{"formula": "ordered MoSe0.25Te1.75", "sg": "P3m1", "xc": "DFT-LDA", "formation energy [eV/atom]": -0.26}
{"formula": "NbVSe5", "sg": "Pmn21", "xc": "r2SCAN meta-GGA", "formation energy [eV/atom]": -0.56}
{"formula": "RbNaNiF4", "sg": "I4mm", "xc": "vdW-DF-cx", "largest spin moment on one atom [μB]": 1.677}
{"formula": "PbZrO3", "sg": "Pm-3m", "case": "pressure: 5 GPa", "xc": "r2SCAN meta-GGA", "lowest optical phonon at the zone centre (negative if imaginary) [cm⁻¹]": -136.9}
{"formula": "CSi3", "sg": "P3m1", "case": "uniaxial strain ∥ [0001]: +2.4%", "xc": "DFT (PBE)", "calculated band gap [eV]": 0.00}
{"formula": "TiSiO4", "sg": "F222", "xc": "DFT (PBE)", "volume [Å³/atom]": 17.0}
{"formula": "Mo3Co3SnGeSi2", "sg": "Pm", "xc": "PET-OMat-S (machine-learned potential)", "volume [Å³/atom]": 14.8}
{"formula": "sarcopside-type Ni3P2O8", "sg": "P2_1/c", "case": "uniaxial strain ∥ [010]: +3%", "xc": "LAK", "magnetic moment [μB/atom]": 0.46}
{"formula": "WS2", "case": "free-standing 2D crystal", "xc": "DFT (PBEsol)", "mean in-plane Young's modulus of the sheet [N/m]": 152.1}
{"formula": "rhombohedral perovskite LaAlO3", "case": "+2% isotropic strain within the (11-20) plane", "observed": "unstrained LaAlO3 (R-3c): band gap = 5.6 eV (single crystal, optical measurement)", "xc": "PBE+D3(BJ)", "calculated smallest direct gap [eV]": 3.405}
{"formula": "HfPtPd2Ge2", "sg": "P2/m", "case": "[100], [010] shear strain component = +3.6%", "xc": "DFT (PBE)", "density of states within about 0.4 eV of the Fermi level [states/eV per atom]": 0.556, "energy relative to the unstrained cell [meV/atom]": 2.514, "shear stress [GPa]": 1.352}
{"formula": "ordered Zn0.75Hg0.25Te", "sg": "R3m", "xc": "DFT (PBE)", "formation energy [eV/atom]": -0.37}
{"formula": "PtNiAl4", "sg": "I422", "xc": "RPBE", "remark": "without LO-TO splitting", "highest zone-center phonon [cm-1]": 349}
{"formula": "Fe2CoPtNi8", "sg": "Amm2", "case": "uniaxial strain ∥ [001]: -2.4%", "xc": "EAM (force field)", "energy relative to the unstrained cell [meV/atom]": 4.550, "uniaxial stress, positive in tension [GPa]": -5.704}
{"formula": "Sn3N4", "sg": "P31c", "xc": "SevenNet-l3i5 (machine-learned potential)", "remark": "without LO-TO splitting", "highest zone-center phonon [cm-1]": 699}
{"formula": "ordered Mg0.25Zn0.75S0.5Se0.5", "sg": "P3m1", "xc": "PBE+D3(BJ)", "hole mass (harmonic mean over directions) [m_e]": 0.347}